Q: What does HSE06 give for Sc6ZrTi (Pmm2)?
A: The average DOS within approximately ±0.2 eV of the Fermi level is 0.696 states/eV per atom, the spin polarization near the Fermi level is -30.22 % and the largest local spin magnetic moment μ_spin is 1.857 μB.

Task: estimate the GLLB-SC result for calcium arsenide (No. 194).
Answer: conduction-band effective mass 0.25 m_e

Task: estimate the GGA-PBEsol result for Sn₂Cr (No. 180) ((0001) biaxial strain, ε = -0.75%).
Answer: a 5.196 angstrom, cell length c 7.448 angstrom, ρ 8.278 g/cm³, average nearest-neighbour interatomic distance 2.891 angstrom, smallest first-neighbour distance of tin 2.891 angstrom and maximum distance from Sn to its first-shell neighbors 3.078 angstrom

Q: What does r²SCAN give for AgLiB₂S₄ (No. 82) (strained +2.25% in shear between [110] and [001])?
A: The conduction-band effective mass is 0.44 m_e.

Task: estimate the PET-MAD-S 1.6 (machine-learned potential) result for copper(I) oxide (No. 74) ((010) biaxial strain, ε = -0.5%) (remark: doubtful: it relaxed to a cell whose proportions differ from the given one's by over 8%).
Answer: V/N 13.1 A^3/atom
Experiment gives unstrained Cu2O (Pn-3m) a volume of 12.96 Å³/atom (diffraction).

Q: What does DD-PBE0 give for Ba9Te2SeC9 (P-62m)?
A: The computed Eg is 1.60 eV.

Q: What does LDA give for tantalum(IV) sulfide (No. 166)?
A: The average DOS within approximately ±0.2 eV of the Fermi level is 0.539 states/eV per atom.

Q: What does GGA-PBEsol give for AlIrRh (No. 69) (at the lattice parameters of RhCoAl)?
A: The average DOS within approximately ±0.2 eV of the Fermi level is 0.633 states/eV per atom.

Task: estimate the SG4 result for TaTi₃C₂N₂ (No. 166) ((10-10) biaxial strain, ε = +0.75%).
Answer: average DOS within approximately ±0.2 eV of the Fermi level 0.351 states/eV per atom

Task: estimate the PBEsol+D3 result for carbon diselenide (No. 60).
Answer: V/N 26.3 A^3/atom

Task: estimate the MACE-MPA-0 (machine-learned potential) result for Al₂ScLaO₆ (No. 44).
Answer: E_form -3.37 eV per atom

Task: estimate the WC result for wurtzite mercuric telluride (No. 186).
Answer: Hill-averaged shear modulus GH 13.43 GPa, Young's modulus E in the Hill approximation 36.37 GPa, C11 60.56 GPa, C12 35.51 GPa, C13 27.47 GPa and C33 72.18 GPa
In experiments on HgTe (F-43m), the shear modulus is 14.7 GPa and the Young's modulus is 39.4 GPa (290 K, Hill average from single-crystal stiffnesses).

Task: estimate the HSE06 result for NbHfMgC (No. 10).
Answer: elastic-constant Debye temperature TD 371.1 K

Task: estimate the HSE06 result for Ti₂Pb₂O₅ (No. 123).
Answer: lowest optical phonon frequency at Γ (imaginary shown as negative) -209.9 cm-1

Q: What does HSE03 give for Al₃Sc₂SiGe (No. 2) (+4.5% (001) biaxial strain, out-of-plane dimension fixed)?
A: The computed Eg is 0.00 eV.

Task: estimate the HSE06 result for scandium digermanide (No. 63).
Answer: V/N 18.3 A^3/atom

Q: What does GGA-PBEsol give for Zn₄Ru₂Y₃ (No. 12)?
A: The lowest optical phonon frequency at Γ (imaginary shown as negative) is 45.95 cm-1.

Task: estimate the LDA result for Cu₂PtY₃Mg₃ (No. 189) (at p = 2 GPa).
Answer: average DOS within approximately ±0.2 eV of the Fermi level 0.965 states/eV per atom

Q: What does AM05 give for Cr2AgS4 (Fd-3m) (spins tetrahedral)?
A: The magnetic moment per atom is 0.00 Bohr magnetons per atom.

Q: What does MS2 give for MnPtGa2 (P4/mmm) (remark: not the ground state)?
A: The computed Eg is 0.00 eV.

Task: estimate the rev-vdW-DF2 result for PdPt₅Te₁₂ (No. 12).
Answer: average DOS within approximately ±0.4 eV of the Fermi level 0.398 states/eV per atom

Q: What does SevenNet-0 (machine-learned potential) give for HfTi4N5 (I4/mmm)?
A: The V/N is 10.1 A^3/atom.

Q: What does r²SCAN give for a sheet of As4S3Te3 (+1.5% biaxial strain in its plane) (remark: doubtful)?
A: The VBM depth below vacuum is 6.16 eV.

Q: What does GGA-PBEsol give for Ni₅Pt₄Mn (No. 83)?
A: The a is 5.902 angstrom, the cell length c is 3.605 angstrom, the ρ is 14.92 g/cm³ and the average nearest-neighbour interatomic distance is 2.570 angstrom.